Compound & Space group & Method & Remark & Formation energy [eV/atom] & observed \\
\hline
NbPdSi2 & Pmma & PET-OMat-S (machine-learned potential) & - & -0.42 & - \\
SnS$_2$ & I$\bar{4}$2d & LAK & doubtful: it includes the strain energy of another functional's geometry & -0.48 & SnS2 (P-3m1): formation enthalpy -0.529 eV per atom \\
Li$_2$SeO & P6$_3$mc & TPSS & doubtful: it includes the strain energy of another functional's geometry & -1.04 & - \\
Hf$_4$CN$_2$ & Cccm & PET-OMat-S (machine-learned potential) & - & -1.37 & - \\
ordered In$_{0.5}$Al$_{0.5}$P & P$\bar{4}$m2 & PBE & - & -0.42 & - \\
CaCd$_2$ZnO$_4$ & Cm & PBE & - & -1.57 & - \\
WOsP4 & Cm & PBE & - & -0.24 & - \\
Ag$_3$Cu$_3$Sn$_2$ & Pmm2 & PBE & - & 0.06 & - \\
PtPdIn$_2$ & C2/m & PBE & - & -0.32 & - \\
VWGe$_2$Si$_2$ & Amm2 & PBE & - & -0.19 & - \\
InGa2AlP4 & Cm & LDA & - & -0.40 & - \\
ordered Hf$_{0.25}$Zr$_{0.75}$S$_2$ & I$\bar{4}$2m & MACE-MPA-0 (machine-learned potential) & - & -1.31 & - \\
TiMoNb2Co8 & P3m1 & PBEsol & - & -0.18 & - \\
Mn$_6$AuGaC$_2$ & P4/mmm & PW91 & doubtful: it includes the strain energy of another functional's geometry & -0.14 & - \\
hexagonal Cu1 Mg1 O2 & P-6m2 & PBEsol+D3 & doubtful: it includes the strain energy of another functional's geometry & -1.60 & - \\
CsLiSO$_4$ & P6$_3$ & AM05 & doubtful: it includes the strain energy of another functional's geometry & -1.92 & - \\
TiAs & P63/mmc & PET-OMat-S (machine-learned potential) & - & -0.91 & - \\
Fe$_2$CoMnB$_4$ & Pm & PBEsol & - & -0.47 & - \\
ZnCdBi$_4$Se$_8$ & C2 & PBEsol & - & -0.29 & - \\
Ge8SSe4Te3 & Pm & rev-vdW-DF2 & - & -0.18 & - \\
Ti$_3$Ta$_3$Al$_2$C$_4$ & P3m1 & r2SCAN & - & -0.82 & - \\
ZrVSi$_2$ & Pmmm & MACE-MPA-0 (machine-learned potential) & - & -0.37 & - \\
CrFeNi$_2$ & P4mm & PBE & - & 0.03 & - \\
CaGe2 & P63mc & PBEsol & - & -0.51 & - \\
Ba$_2$MnPAs & Cmc2$_1$ & PBE & - & -0.80 & - \\
Mn$_6$InGaC$_2$ & P4/mmm & r2SCAN & doubtful: it includes the strain energy of another functional's geometry & -0.10 & - \\
LaIn$_2$BO$_6$ & R32 & MACE-MPA-0 (machine-learned potential) & - & -2.08 & - \\
ThZn$_4$C$_4$ & I4/m & PET-OMat-S (machine-learned potential) & - & 0.70 & - \\
InAlNSb & P3m1 & vdW-DF & doubtful: it includes the strain energy of another functional's geometry & -0.09 & - \\
LiPSe$_2$ & Cc & WC & doubtful: it includes the strain energy of another functional's geometry & -0.52 & - \\
AuBiTe$_2$ & P3m1 & rev-vdW-DF2 & - & 0.10 & - \\
BaSrTi2O6 & Fm-3m & RPBE & - & -2.92 & - \\